First-principles data

DFT (LDA) gives HfNb3N4 (Pmmm) a formation energy of -1.6 eV/atom.
MACE-MPA-0 (machine-learned potential) predicts that SrCuRuGe2 (I-4m2) has a shear modulus (Hill average) of 34.81 GPa, a Young's modulus (Hill average) of 88.60 GPa, an elastic constant C11 of 122.1 GPa, an elastic constant C12 of 30.98 GPa, an elastic constant C13 of 51.51 GPa and an elastic constant C33 of 78.10 GPa.
DFT-HSE06 gives Ge1 Mg1 O2 (#186) a calculated band gap of 2.4 eV.
DFT-r2SCAN predicts that C1 F1 O3 Rb1 Sr1 (#187) (+2% (101̄0) biaxial strain, out-of-plane dimension fixed) has a mean distance to the nearest neighbour of 1.865 Å, a shortest distance from F to its first shell of neighbours of 2.445 Å and a longest distance from F to its first shell of neighbours of 2.445 Å.
r2SCAN+rVV10 gives Mn1 Se4 Sn1 Tl2 (#121) a net magnetic moment of 0.0 μB/atom.
r2SCAN+SOC predicts that Cu8 Si1 Sn1 (#83) has a volume of 13 Å³/atom.
DFT-PBEsol gives KScS2 (P-3m1) a hole mass (harmonic mean over directions) of 0.467 m_e, a shear modulus (Hill average) of 30.84 GPa, a Young's modulus (Hill average) of 77.28 GPa, an elastic constant C11 of 99.20 GPa and an elastic constant C12 of 32.75 GPa.
LAK gives Cu1 Mo1 Ni2 (#139) (lattice parameters set to MoPtNi₂ values) a calculated band gap of 0.0 eV.
DFT-HSE06 predicts that Mg4MoTeO10 (Amm2) (remark: doubtful: the cell and its end members may not have kept one structure) has an energy of mixing from Mg2TeO5 and Mg2MoO5 in the Cmcm structure of 2.661 meV/atom.
DFT-PBEsol predicts that Ni8 Sn1 (#139) has an elastic constant C13 of 172.9 GPa, an elastic constant C33 of 282.8 GPa, an elastic constant C44 of 116.4 GPa, a largest spin moment on one atom of 0.372 μB, a Poisson's ratio (Hill average) of 0.324 and a longitudinal speed of sound in a polycrystal of 5.778 km/s.
DFT-PBEsol predicts that B2 RuGa (#221) has a bulk modulus of 227 GPa.
SevenNet-0 (machine-learned potential) predicts that strontium gallate (#11) (remark: without LO-TO splitting) has a highest zone-center phonon frequency of 568 cm-1.
DFT-r2SCAN gives Ca1 Pd2 Ti1 (#123) a volume of 19 Å³/atom.
rVV10 predicts that Ga2 S1 Se1 (#160) has a volume of 24 Å³/atom.
DFT-HSE06 predicts that Pb2BiNbO6 (C2/m) has a formation energy of -1.6 eV/atom.
DFT-PBEsol gives w-boron monoarsenide (under an applied pressure of 4 GPa) a lowest optical phonon at the zone centre (negative if imaginary) of 129.0 cm⁻¹, a mean electronic relative permittivity of 9.627, a mean lattice thermal conductivity at 300 K of 959.8 W/(m K), a lattice thermal conductivity across the c axis at 300 K of 1019 W/(m K), a lattice thermal conductivity along the c axis at 300 K of 841.1 W/(m K) and a mean lattice thermal conductivity at 300 K with a single isotope of each element of 1087 W/(m K). As measured, BAs (F-43m) at ambient pressure has a thermal conductivity of 1160 W/(m K) (295 K, time-domain thermoreflectance). As measured, BAs (cubic, F-43m) at ambient pressure has a thermal conductivity of 1300 W/(m K).
DFT (LDA) predicts that C1 Sc8 Si5 (#82) (remark: doubtful: it includes the strain energy of another functional's geometry) has a formation energy of -0.7 eV/atom.
DFT-HSE06 predicts that Ge1 Sn1 (#166) (under biaxial strain of +2% in the (0001) plane) has a calculated band gap of 0.0 eV.
DFT-r2SCAN gives CuPN2 (I-42d) (+2.4% uniaxial strain along [001]) a mean transverse strain of -0.896 %.
DFT-PBEsol predicts that Ag1 In3 Sb2 Te2 (#115) has a volume of 34 Å³/atom.
TM gives Al2PAs (R3m) (on the lattice of Ga2PAs) a calculated band gap of 1.3 eV.
PET-OMAD-S (machine-learned potential) predicts that Al2 Ni1 Pt1 (#225) has a bulk modulus of 172 GPa.
DFT-r2SCAN predicts that Si7 Sn1 (#115) (+1% (001) biaxial strain, out-of-plane dimension fixed) has a calculated band gap of 0.5 eV.
PET-OMat-S (machine-learned potential) predicts that Al3 Mo1 Ru4 (#123) has a bulk modulus of 224 GPa.
PET-MAD-S 1.6 (machine-learned potential) gives SrNiBr6 (R-3m) a lowest optical phonon at the zone centre (negative if imaginary) of -30.39 cm⁻¹.
DFT (LDA) predicts that Mo1 Nb7 (#123) has a volume of 17 Å³/atom.
r2SCAN+SOC predicts that Ru1 Sn2 (#140) has a density of states within about 0.4 eV of the Fermi level of 0.635 states/eV per atom.
DFT-PBEsol predicts that MgSiAsP (I212121) has a transverse speed of sound in a polycrystal of 3.129 km/s and an elastic Debye temperature of 372.3 K.
r2SCAN+rVV10 gives WC-type niobium(III) nitride (under an applied pressure of 5 GPa) a density of states within about 0.2 eV of the Fermi level of 0.091 states/eV per atom.
AM05 predicts that Na2 S3 Se1 Sn1 Zr1 (#6) has an energy of mixing from Na2SnZrSe4 and Na2SnZrS4 in the P2/m structure of 5.541 meV/atom.
DFT-PBEsol predicts that NaBiF4 (I41/amd) has a mean electron effective mass of 1.07 m_e.
PET-OMAD-S (machine-learned potential) gives K4 Li4 Se3 Te1 (#6) a formation energy of -1.1 eV/atom.